First-principles data

## MgHf2Zr (P4mm)
HSE results
electronic DOS in a window of about ±0.2 eV centered on the Fermi energy: 0.810 states/eV per atom
Fermi velocity averaged over the Fermi surface: 2.829 10⁵ m/s

## β-molybdenum diboride (R-3m), at 10 GPa
r²SCAN results
electronic DOS in a window of about ±0.2 eV centered on the Fermi energy: 0.289 states/eV per atom

## SbAuNiSn (P3m1)
SCAN results
E_form: -0.25 eV/atom

## Rb4PdPtH4 (Cmmm)
r2SCAN+SOC results
me*: 0.39 m_0

## scandium sesquitelluride (C2/c), at 6 GPa
r²SCAN results
mean atomic volume: 27.0 Å3/atom
measured: Sc2Te3 (Fddd) at ambient pressure: volume = 29.41 Å³/atom (298 K, diffraction)

## ZrTiVS6 (P3m1)
LDA results
magnetic moment per atom: 0.11 Bohr magnetons per atom

## ZnPbGeO4 (Pmc21)
HSE results
remark: without LO-TO splitting
highest Γ-point phonon frequency: 564 cm-1

## Zn2Sn2Sb3P (C2)
r²SCAN results
avg. distance from P to its 4 NNs: 2.474 Å
avg. distance from Sb to its 4 NNs: 2.736 Å

## GePbCSn (P-4m2)
GGA-PBEsol results
remark: without LO-TO splitting
highest Γ-point phonon frequency: 472 cm-1

## HfNb5 (C2/m)
PET-MAD-S 1.6 (machine-learned potential) results
remark: without LO-TO splitting
highest Γ-point phonon frequency: 182 cm-1

## NiAs-type magnesium telluride, +1.5% shear strain between [1-100] and [11-20]
GGA-PBEsol results
energy difference ΔE with respect to the unstrained lattice: 0.397 meV/atom
τ: 0.330 GPa

## Al2InGa2As5 (Cm)
HSE results
lowest optical-branch frequency at the BZ center (negative for an imaginary mode): 58.12 cm-1